Simulation summary

According to rev-vdW-DF2, Bi2S3 in P21/c (remark: doubtful: it relaxed to a cell whose proportions differ from the given one's by over 8%) has a cell volume per atom of 26 Å^3/atom. In experiments on Bi2S3 (Pnma), the volume is 25.36 Å³/atom (diffraction).

At the DFT-PBEsol level, BaTiAs2O8 in P-3 (+3% biaxial strain in the (0001) plane) shows a cell volume per atom of 15 Å^3/atom.

According to DFT-PBEsol, TiSc3N4 in P2/c has a cell volume per atom of 11 Å^3/atom.

According to PET-OMat-S (machine-learned potential), BiInCuAu3 in P3m1 (remark: doubtful: it relaxed to a cell whose proportions differ from the given one's by over 8%) has a cell volume per atom of 21 Å^3/atom.